First-principles data

formula	space group	case	method	computed bandgap energy [eV]	experiment
Hf1 S4 Sn1	C2/m	two-dimensional structure, 1 ML	rev-vdW-DF2	0.27	-
Ca1 Pd2 Si2	I4/mmm	(1 0 0) slab, film 8.3 angstroms in thickness	PBE+D2	0.00	-
Ni2SeTe	P4mm	sheet, 3 layers	r2SCAN	0.00	-
MgGeO3	C2/m	-	PBE	2.32	MgGeO3 (Pbca): optical gap 5.68 eV (polycrystal, 295 K, diffuse reflectance)
argutite (GeO2)	-	(1 1 0) slab, film 6.3 angstroms in thickness	PBEsol	1.89	bulk GeO2 (rutile, P42/mnm): band gap 4.6 eV
Au1 In1 Sn1	Amm2	-	SCAN	0.00	-
Sb2 Se2 Te1	R-3m	two-dimensional structure, 3-layer slab	r²SCAN+D4	0.68	-
HfSiO4	F-43m	(110) surface, 8.7 Å film	PBEsol	0.86	bulk HfSiO4 (amorphous): band gap 6.0 eV